Co2AgAl2 (C2/m) was studied in HSE06 (remark: doubtful), where its volume equals 14 Å³ per atom.
Within r²SCAN+D3(BJ)+SOC, Zr2Al3 intermetallic (Fdd2) is found to have a volume of 18 Å³ per atom.
Within MS0, NbMo3 intermetallic (Fm-3m) is found to have a volume of 16 Å³ per atom.
Within HSE06, ZnNaSO4F (C2/c) is found to have a volume of 12 Å³ per atom.
Within MACE-MPA-0 (machine-learned potential), Sr2Sb2O2S3 (C2/m) (-2.4% biaxial strain in the (001) plane) is found to have a volume of 22 Å³ per atom.
Within r²SCAN, orthorhombic perovskite ScLaO3 (+1.2% uniaxial strain along [010]) is found to have a volume of 13 Å³ per atom. Measurements on unstrained ScLaO3 (Pnma) find a volume of 13.31 Å³/atom (diffraction).
Within HSE06, calcium nitride (Ca3N2) (P-3m1) (+1.2% biaxial strain in the (10-10) plane) is found to have a volume of 17 Å³ per atom.
In2Ga2STe3 (P3m1) was studied in BEEF-vdW, where its volume equals 34 Å³ per atom.